Pb2Mg6Se4Te3S (space group Fmm2) (-3% biaxial strain in the (001) plane, other dimensions held) was studied in r2SCAN, where its hole effective mass (harmonic mean over directions) equals 1.736 m_e, its ΔE vs. the undeformed cell equals 15.15 meV atom⁻¹ and its mean biaxial stress (tension positive) equals -2.724 GPa.

Within AM05, monoclinic ordered Rb1.5K0.5CuSb (space group Pm) (remark: doubtful: it includes the strain energy of another functional's geometry) is found to have an E_form of -0.23 eV atom⁻¹.

Within r²SCAN+rVV10, rhombohedral CrP2Se6 (space group R3) is found to have a mean atomic volume of 24.3 A^3/atom.

triclinic C18H12P4 (space group P-1) (P = 2 GPa) was studied in HLE17, where its hole effective mass (harmonic mean over directions) equals 1.017 m_e.

Within LDA, BaLuCuAlO5 (space group P4mm) is found to have an E_form of -2.86 eV atom⁻¹.

Within r2SCAN, monoclinic As2BiNi2Sb (space group P2_1) is found to have an E_form of -0.14 eV atom⁻¹.

tetragonal Cu2MnPt (space group P4/mmm) (P = 2.5 GPa) was studied in PBEsol, where its mean atomic volume equals 12.7 A^3/atom.

ErZrBi (space group P4/nmm) was studied in r2SCAN, where its mean atomic volume equals 27.3 A^3/atom.

tetragonal Hf2OZr2 (space group P4/mmm) was studied in SevenNet-0 (machine-learned potential), where its mean atomic volume equals 18.4 A^3/atom.

Within PBEsol, SrCu3InS4 (space group Ama2) is found to have an effective mass of electrons of 0.19 m_e.

trigonal ordered Ba0.5Sr0.5IrO3 (space group P3m1) was studied in PBEsol, where its mean atomic volume equals 14.3 A^3/atom.

Within MACE-MPA-0 (machine-learned potential), TiRu (space group Pm-3m) (on the lattice of TiCo) (remark: without LO-TO splitting) is found to have a highest optical phonon frequency at Γ of 258 cm⁻¹.

Within PBEsol, rhombohedral HfMgO6Sc2 (space group R-3) is found to have a hole effective mass (harmonic mean over directions) of 2.900 m_e, a VRH shear modulus G of 73.65 GPa, a Young's modulus E in the Hill approximation of 184.7 GPa, an elastic modulus C11 of 347.8 GPa and an elastic modulus C12 of 121.7 GPa.

tetragonal BiCaNPb2 (space group P4/mmm) was studied in r2SCAN, where its mean atomic volume equals 25.3 A^3/atom.

tetragonal Ce2LaOSn (space group P4/mmm) was studied in PBEsol, where its mean atomic volume equals 23.1 A^3/atom.

Within r2SCAN, triclinic Bi2CsO5Rb (space group P1) (remark: doubtful) is found to have a hole effective mass (harmonic mean over directions) of 1.245 m_e.

In the lab, SbTeU (tetragonal P4/nmm) shows an ordered moment of 1.93 μB (single crystal, for U, magnetization). Within PBEsol+SOC, tetragonal SbTeU (space group I4/mmm) is found to have a density of states N(E) averaged over approximately EF ± 0.2 eV of 1.768 states/eV per atom, a max. atomic spin moment ms of 1.897 μ_B and a largest orbital moment magnitude on any atom of 2.931 μ_B.

SrAgAl3Ga3 (space group P4mm) (-1% biaxial strain in the (100) plane) was studied in PBEsol, where its calculated bandgap energy equals 0.00 eV.

Within LDA, trigonal Br2Cl4Hf3 (space group P3m1) (-0.75% equibiaxial strain in (0001)) is found to have a calculated minimum direct band gap of 1.477 eV.

orthorhombic CPb2Sn (space group Ama2) was studied in r2SCAN, where its lattice parameter a equals 3.683 Å, its b-axis lattice constant equals 10.69 Å, its cell length c equals 10.66 Å, its D_calc equals 8.629 g/cc, its avg. NN distance rNN equals 2.224 Å and its d_min(Sn–first shell) equals 2.142 Å.

orthorhombic Cu2I4Zn (space group Fmm2) was studied in MACE-MPA-0+D3(BJ) (machine-learned potential), where its mean atomic volume equals 30.1 A^3/atom.

TiNb2WCo2 (space group I4mm) (+1.5% biaxial strain in the (001) plane) was studied in PBEsol, where its mean atomic volume equals 14.7 A^3/atom.

Within MEAM (force field), monoclinic FePt5 (space group C2/m) (+1% equibiaxial strain in (100)) is found to have a mean atomic volume of 14.6 A^3/atom.

Within MACE-MPA-0 (machine-learned potential), tetragonal Fe6GeIn (space group P4/mmm) ([110], [001] shear strain component = +1.5%) is found to have a ΔE vs. the undeformed cell of 0.963 meV atom⁻¹ and a τ_shear of 1.575 GPa.